r2SCAN gives an Au<sub>Rh</sub> center in PtRh<sub>2</sub>Ir [P4/mmm] (1-in-16 replacement) a DOS within ~0.4 eV of E<sub>F</sub> of 1.179 states/eV per atom.

r2SCAN gives Hf<sub>3</sub>ScN<sub>2</sub> [P-3m1] a DOS within ~0.4 eV of E<sub>F</sub> of 0.648 states/eV per atom.

PBEsol gives a neutral H<sub>i</sub> center in Cu<sub>5</sub>Rh<sub>2</sub> [P-1] (copper-rich, 28 atoms/cell) a ΔE<sub>f</sub> of -0.18 eV.

DD-RSH-CAM predicts that a neutral Cr<sub>i</sub> center in CrSrLiF<sub>6</sub> [P312] (supercell size: 27 atoms) has a calculated occupied-unoccupied gap of 5.749 eV, a total magnetic moment per cell of 15 μ_B and a maximum atom-resolved spin moment of 3.771 μ_B.

PET-MAD-S 1.6 (machine-learned potential) predicts that vanadium substituting for molybdenum in Co<sub>12</sub>Mo<sub>2</sub>WTi [P-6m2] (1-in-6 replacement) has a substitution energy of -0.54 eV.

r2SCAN predicts that a neutral V<sub>Pb</sub> center (site 1 of 2) in SnCdPb<sub>2</sub>Te<sub>4</sub> [R3m] (supercell size: 32 atoms) has a mean radial displacement of the defect's first coordination shell (positive outward) of -0.012 Å and a maximum atomic displacement in the host lattice of 0.379 Å.

Measurements on bulk Ba2CaWO6 (I4/m) find an optical gap of 3.6 eV (at room temperature, from the onset of optical absorption). HISS+SOC gives the (110) surface of double perovskite barium calcium tungstate [Fm-3m] (8.9 Å thick layer) a calculated minimum vertical band gap of 4.369 eV.

MACE-MPA-0 (machine-learned potential) predicts that a neutral Mg<sub>i</sub> center in AuMgF<sub>5</sub> [P-1] (28-atom host supercell, chemical potentials taken from the elemental phases) has a ΔE<sub>f</sub> of -5.56 eV.

SOGGA predicts that Zn substituting for Al (next to 6 Al and 8 Cu) in CoCu3Al4 [P4/mmm] (1 in 16) has a DOS within ~0.4 eV of E<sub>F</sub> of 0.295 states/eV per atom, a spin polarisation near the Fermi level of -7.54 %, a total magnetic moment per cell of 1.925 μ_B and a maximum atom-resolved spin moment of 0.517 μ_B.

HSE06+D3 predicts that an ultrathin sheet of SbSe<sub>2</sub> [C2/m] (1-layer-thick film) has a cleavage energy E<sub>cl</sub> of 0.27 J m⁻².

r2SCAN predicts that GaAgMgBa [R3m] has an atomic volume of 28.4 Å3/atom.

HSE06 gives AlGa<sub>2</sub>BAs<sub>4</sub> [Cm] a calculated maximum bandgap in the neighbourhood of the Fermi energy of 1.308 eV and a calculated occupied-unoccupied gap of 1.308 eV.

BEEF-vdW gives the (100) surface of IrLaMgGe<sub>2</sub> [I-4m2] (6.2 Å thick layer) a DOS within ~0.2 eV of E<sub>F</sub> of 0.752 states/eV per atom.

HSE06 predicts that the (11-20) surface of Cu6Al [R-3m] (6.5 Å film) has a workfunction of 4.23 eV.

rVV10 predicts that an ultrathin sheet of ScHCl [R-3m] (2L) has a calculated band-gap energy of 0.00 eV.

r²SCAN+SOC gives a Pb<sub>As</sub> center in Pd<sub>3</sub>As [P1] (1-in-8 replacement) (remark: doubtful: it includes the strain energy of another functional's geometry) a substitution energy of 1.01 eV.